## tetragonal FeAlGe (space group No. 129), +2.25% shear strain between [110] and [001]
PBEsol+DMFT results
max. long-lived d moment (PM state): 0.255 μB
maximum instantaneous local moment of a d shell: 1.659 μB
effective mass enhancement: 1.329

## rhombohedral nickel oxide (space group No. 166)
HSE06 results
calculated E_gap: 4.52 eV
expt.: band gap 4.0 eV (powder, O K-edge x-ray emission and absorption)